First-principles data

Task: estimate the PET-OMAD-S+D3(BJ) (machine-learned potential) result for BaSr2CaSe4 in P2/m (remark: without LO-TO splitting).
Answer: highest zone-center phonon 192 cm-1

Q: What does DFT-LDA give for Ga2Rb2SiGe in #187 (under biaxial strain of +1% in the (0001) plane) (remark: without LO-TO splitting)?
A: The highest zone-center phonon is 352 cm-1.

Q: What does GFN1-xTB (tight binding) give for HgPb3Se4 in #123 (remark: without LO-TO splitting)?
A: The highest zone-center phonon is 185 cm-1.

Q: What does DFT (PBEsol) give for WMgSe4 in #13 (remark: without LO-TO splitting)?
A: The highest zone-center phonon is 268 cm-1.

Q: What does CHGNet 0.3.0+D3(BJ) (machine-learned potential) give for Cs2SeI4 in #139 (remark: without LO-TO splitting)?
A: The highest zone-center phonon is 125 cm-1.

Task: estimate the r2SCAN+D3(BJ) result for BiTlCl6 in #149 (in the InBiCl6 lattice) (remark: without LO-TO splitting).
Answer: highest zone-center phonon 252 cm-1

Task: estimate the r2SCAN meta-GGA result for gadolinium pyrosilicate in #12 (under biaxial strain of +0.75% in the (100) plane) (remark: without LO-TO splitting).
Answer: highest zone-center phonon 1068 cm-1

Task: estimate the DFT (PBEsol) result for RhMnCaP2 in #119 (uniaxial [100] strain of +0.5%) (remark: without LO-TO splitting).
Answer: highest zone-center phonon 396 cm-1

Task: estimate the DFT-LDA result for InPd3 in #221 (under biaxial strain of -0.75% in the (111) plane) (remark: without LO-TO splitting).
Answer: highest zone-center phonon 219 cm-1

Q: What does HSE06 hybrid DFT give for AlWO4 in #12 (remark: without LO-TO splitting)?
A: The highest zone-center phonon is 909 cm-1.

Q: What does DFT (PBEsol) give for α-magnesium sesquicarbide (under biaxial strain of -1.2% in the (001) plane) (remark: without LO-TO splitting)?
A: The highest zone-center phonon is 1758 cm-1.

Task: estimate the r2SCAN+rVV10 result for GeMoTe3 in #148 (remark: without LO-TO splitting).
Answer: highest zone-center phonon 293 cm-1

Q: What does MACE-MPA-0 (machine-learned potential) give for Hg4SeTe3 in #156 (remark: without LO-TO splitting)?
A: The highest zone-center phonon is 148 cm-1.

Q: What does HSE06 hybrid DFT give for CdZn2In2O6 in R3m (at 5 GPa) (remark: without LO-TO splitting)?
A: The highest zone-center phonon is 707 cm-1.

Task: estimate the HSE06 hybrid DFT result for AgBiOSe in P4/nmm (-3% biaxial strain in the (110) plane) (remark: without LO-TO splitting).
Answer: highest zone-center phonon 438 cm-1

Task: estimate the r2SCAN meta-GGA result for In2WAsO8 in #65 (remark: without LO-TO splitting).
Answer: highest zone-center phonon 836 cm-1

Task: estimate the r2SCAN meta-GGA result for TeO2 in C2 (remark: doubtful: it relaxed to a cell whose proportions differ from the given one's by over 8%; without LO-TO splitting).
Answer: highest zone-center phonon 783 cm-1
Measurements on TeO2 (P43212) find a highest zone-centre phonon of 786 cm⁻¹ (single crystal, 85 K, Raman scattering).

Task: estimate the DFT (PBEsol) result for Ni2InSn in P63/mmc (remark: without LO-TO splitting).
Answer: highest zone-center phonon 224 cm-1

Task: estimate the r2SCAN+D3(BJ) result for ReSeTe in #6 (remark: without LO-TO splitting).
Answer: highest zone-center phonon 263 cm-1

Task: estimate the PET-MAD-S 1.6 (machine-learned potential) result for Pd3PtIn4 in Pm (remark: without LO-TO splitting).
Answer: highest zone-center phonon 185 cm-1

Q: What does HSE12s give for Cu2LaMg in #225 ((111) in-plane biaxial strain of +3.6%, no out-of-plane cell relaxation) (remark: without LO-TO splitting)?
A: The highest zone-center phonon is 195 cm-1.

Task: estimate the r2SCAN meta-GGA result for Ca2La2O2S3 in C2/m (remark: without LO-TO splitting).
Answer: highest zone-center phonon 542 cm-1

Q: What does HISS give for AlZn3 in #12 (under biaxial strain of -2% in the (010) plane) (remark: without LO-TO splitting)?
A: The highest zone-center phonon is 305 cm-1.

Task: estimate the PET-OMAD-S (machine-learned potential) result for Sc3Sb2Se in Immm (-2.4% uniaxial strain along [100]) (remark: without LO-TO splitting).
Answer: highest zone-center phonon 252 cm-1